Calculated properties

PBE run on PbI2, nanosheet finished: formation enthalpy = -0.87 eV/atom
vdW-DF run on Ni2Ag3Cu11 (P3m1, No. 156) (remark: doubtful: it includes the strain energy of another functional's geometry) finished: formation enthalpy = 0.24 eV/atom
MACE-MPA-0 (machine-learned potential) run on ordered Sn2.25Si0.75O4 (C222, No. 21) finished: formation enthalpy = -1.85 eV/atom
PET-OMat-S (machine-learned potential) run on Fe2Ag3Cu2Ga (Pmmm, No. 47) finished: formation enthalpy = 0.23 eV/atom
PET-OMat-S (machine-learned potential) run on ordered In0.5Al0.5N (Pm, No. 6) finished: formation enthalpy = -0.34 eV/atom
r2SCAN run on La2RhIn8 (P4/mmm) finished: formation enthalpy = -0.59 eV/atom
PBEsol run on TaNb4C5 (C2/m) finished: formation enthalpy = -0.65 eV/atom
PBE run on Ni2Cu (P-3m1, No. 164) (remark: doubtful: it includes the strain energy of another functional's geometry) finished: formation enthalpy = 0.07 eV/atom
PBE run on PdP2 (C2/c) finished: formation enthalpy = -0.45 eV/atom
MACE-MPA-0 (machine-learned potential) run on ordered MgHf0.5Zr0.5O3 (Fm-3m, No. 225) finished: formation enthalpy = -2.66 eV/atom
LDA run on GaSe (P63/mmc, No. 194) (remark: doubtful: it includes the strain energy of another functional's geometry) finished: formation enthalpy = -0.32 eV/atom; vs observed: GaSe (P-6m2): formation enthalpy = -159 kJ/mol, or -0.824 eV/atom (298 K)
PBEsol run on Li2PdI6 (I4/mmm) finished: formation enthalpy = -0.63 eV/atom